Calculated properties

Calculations on MgCdZnHgTe4 (Pmm2) with r²SCAN yield an atomic volume of 33.2 Å3/atom.
With GGA-PBEsol, we obtain for CuPO₃ (P4₂/mnm) (remark: doubtful) an atomic volume of 13.4 Å3/atom.
Calculations on C₆H₈N₃O₅Re (P1̄) (at 4 GPa) with HSE06+D3(BJ) yield an atomic volume of 8.6 Å3/atom. Measurements on C6H8N3O5Re (P-1) at ambient pressure find a volume of 10.56 Å³/atom (292 K, diffraction).
With HSE, we obtain for cassiterite (SnO₂) an atomic volume of 12.1 Å3/atom. In the lab, it shows a volume of 11.91 Å³/atom (diffraction).
Calculations on In₂GaAlO₆ (Cm) (-0.5% biaxial strain in the (010) plane) with GGA-PBEsol yield an atomic volume of 11.5 Å3/atom.
With MACE-MPA-0 (machine-learned potential), we obtain for Mg₃AuIn₂ (P4/mmm) an atomic volume of 21.6 Å3/atom.
With HSE, we obtain for Zr₃Ni₂Si₃Ge (Cm) an atomic volume of 15.5 Å3/atom.
Calculations on Cu6SnMoS8 (F-43m) (at 4 GPa) with GGA-PBEsol yield an atomic volume of 18.2 Å3/atom.